Computed values

At the r²SCAN level, AcCsTe₂ (space group P6₃/mmc) shows a formation energy of -1.80 eV per atom.

According to PBEsol+DMFT, Ag2MoBr6 (space group R-3) has a calculated band gap of 0.00 eV.

According to r²SCAN+D3(BJ), C₂₆H₁₈Se₂ (space group P-1) (at 1 GPa) has a volume of 9.7 Å³ per atom. In experiments on C26H18Se2 (P-1) at ambient pressure, the volume is 11.06 Å³/atom (292 K, diffraction).

According to MACE-MPA-0 (machine-learned potential), Pd₆Pt₂Fe (space group C2/m) (remark: without LO-TO splitting) has a highest zone-center phonon frequency of 196 cm⁻¹.